First-principles data

1. Al1 Nb2 Ni3 (space group P6₃/mmc, #194): HSE06 V/N 13 Å³/atom
2. Mo1 O8 W1 Zr1 (space group Cc, #9): PBEsol V/N 13 Å³/atom
3. Al1 Bi1 N2 Sc4 (space group Amm2, #38): PET-OMAD-S (machine-learned potential) V/N 17 Å³/atom
4. wurtzite CdO (space group P6₃mc, #186): SevenNet-l3i5 (machine-learned potential) V/N 17 Å³/atom [observed: CdO (Fm-3m): volume = 12.95 Å³/atom (diffraction)]
5. Hf6ZrTiN2 (space group Fm-3m): PBEsol V/N 17 Å³/atom
6. Mn3ReAl2 (space group Amm2): SOGGA V/N 12 Å³/atom
7. C54 TiGe₂ (space group Fddd, #70): r²SCAN V/N 16 Å³/atom [observed: volume = 15.97 Å³/atom (diffraction)]
8. ordered Sn₀.₅Si₀.₅ (space group P6₃/mmc, #194): MACE-MPA-0 (machine-learned potential) V/N 27 Å³/atom
9. Hf1 S3 Se3 Sn2 (space group R3, #146): PET-MAD-S 1.6+D3(BJ) (machine-learned potential) V/N 24 Å³/atom
10. MgMnSe2 (space group P-4m2): SCAN+rVV10 V/N 26 Å³/atom
11. Sr4Pd4Au4As4Bi3Sb (space group I4mm): PBEsol V/N 23 Å³/atom
12. ordered Ba₀.₅Sr₀.₅AuAs₀.₂₅P₀.₇₅ (space group C2, #5): r²SCAN V/N 25 Å³/atom
13. ordered W₀.₂₅Mo₀.₇₅Ru (space group P6̄m2, #187): r²SCAN V/N 15 Å³/atom
14. YPt2Ge (space group P63/mmc): PBEsol V/N 18 Å³/atom
15. Ba1 O4 Y2 (space group Fd3̄m, #227): SevenNet-0 (machine-learned potential) V/N 18 Å³/atom
16. Ti8CdCu3 (space group C2/m): r²SCAN V/N 16 Å³/atom
17. B4 Cr1 Fe1 Nb4 (space group P4/m, #83): r²SCAN V/N 11 Å³/atom
18. ordered Mg₀.₂₅Cd₀.₇₅Se (space group P4̄3m, #215): HSE06 V/N 28 Å³/atom
19. Co5 Fe3 Mn3 Si5 (space group R3m, #160): MACE-MPA-0 (machine-learned potential) V/N 11 Å³/atom
20. PdAuCu2In4Sn8 (space group C2/m): r²SCAN V/N 25 Å³/atom
21. Hf2PdNiSi2 (space group R3m): PBEsol V/N 17 Å³/atom
22. Ni1 Si1 Ti1 (space group P6̄2m, #189): SevenNet-0 (machine-learned potential) V/N 13 Å³/atom [observed: Ni1 Si1 Ti1 (Pnma): volume = 13.19 Å³/atom (diffraction)]
23. In2GaAlN2P2 (space group Pm): PBEsol V/N 18 Å³/atom
24. CsNaPH (space group P3m1): PET-MAD-S 1.6+D3(BJ) (machine-learned potential) V/N 26 Å³/atom
25. Co4 Mg1 Y1 (space group F4̄3m, #216): SevenNet-l3i5 (machine-learned potential) V/N 14 Å³/atom
26. Ag1 Al6 Ga4 Li6 Pd1 (space group P6̄2m, #189): BEEF-vdW V/N 16 Å³/atom
27. Ag1 Cd1 Cu1 Ge1 Se4 (space group C2, #5): MACE-MPA-0 (machine-learned potential) V/N 26 Å³/atom
28. O3 Sc2 (space group R3̄c, #167): r²SCAN V/N 12 Å³/atom [observed: O3 Sc2 (Ia-3): volume = 11.92 Å³/atom (diffraction)]
29. AuGa2 (space group Fm-3m): PBEsol V/N 19 Å³/atom [observed: volume = 18.57 Å³/atom (diffraction)]
30. Cu1 Mg2 Ni1 (space group Fm3̄m, #225): PBEsol V/N 14 Å³/atom
31. SbAs3N4O4 (space group P1): MACE-MPA-0 (machine-learned potential) V/N 17 Å³/atom
32. Rh1 S2 Sb3 Se6 (space group C2/m, #12): r²SCAN+D3(BJ) V/N 24 Å³/atom